Calculated properties

Within DFT-HSE06, wurtzite indium arsenide (No. 186) (+2% strain along the [11-20] axis, no transverse cell relaxation) is found to have a computed band gap of 0.30 eV. In the lab, InAs (wurtzite, P63mc) shows a band gap of 0.44 eV (nanostructure, 300 K, polarized photocurrent spectroscopy). Within DFT-PBEsol, Ba2Sr2Ti2Se5S3 (No. 1) is found to have a bulk modulus B of 31 GPa. Mn2Fe3 (No. 69) was studied in DFT-HSE06 (remark: doubtful: it relaxed to a cell whose proportions differ from the given one's by over 8%), where its density of electronic states g(E) within roughly 0.2 eV on either side of the Fermi level equals 0.430 states/eV per atom, its DOS spin polarization near EF equals -43.73 % and its maximum local spin moment equals 4.145 μB. Within DFT-PBEsol, CaScLi2Ga2 (P-3m1) (+4.5% biaxial strain in the (0001) plane) is found to have a cell volume per atom of 21.5 Å3/atom. Within PET-MAD-S 1.6 (machine-learned potential), Sc3Zn2Ge (No. 164) (remark: without LO-TO splitting) is found to have a maximum zone-center phonon frequency (no LO-TO splitting) of 235 cm⁻¹. RhAlCl6 (No. 5) was studied in HSE06+D3, where its cell parameter a equals 5.948 angstrom, its cell length b equals 10.30 angstrom, its unit-cell parameter c equals 6.227 angstrom, its crystal density equals 3.132 g/cm³, its mean nearest-neighbour distance equals 2.318 angstrom and its conventional-cell β equals 107.8 deg. Within DFT-r2SCAN, BaSrAgBi (F-43m) (remark: doubtful: the gap is so narrow that the bands may be inverted) is found to have a hole effective mass (harmonic mean over directions) of 0.184 m0. Within DFT-r2SCAN, SrCa2Zn (No. 99) is found to have a ΔHf of -0.10 eV per atom. SrCaS2O8 (No. 148) was studied in DFT-PBEsol, where its bulk modulus B equals 56 GPa. ordered Mg0.5Hg0.5S (No. 160) was studied in PET-OMAD-S+D3(BJ) (machine-learned potential), where its Voigt–Reuss–Hill shear modulus equals 13.89 GPa, its Hill Young's modulus EH equals 38.75 GPa, its single-crystal elastic constant C11 equals 86.94 GPa, its single-crystal elastic constant C12 equals 54.47 GPa, its single-crystal elastic constant C13 equals 46.65 GPa and its single-crystal elastic constant C33 equals 84.29 GPa. ordered Al0.25In0.75Se (No. 221) (at the lattice parameters of AlIn3Te4) was studied in DFT-PBEsol, where its mean nearest-neighbour distance equals 3.037 angstrom and its average Se-site bond length (6 nearest neighbors) equals 3.037 angstrom. BaY3 (No. 123) was studied in PET-MAD-S 1.6 (machine-learned potential), where its ΔHf equals 0.15 eV per atom.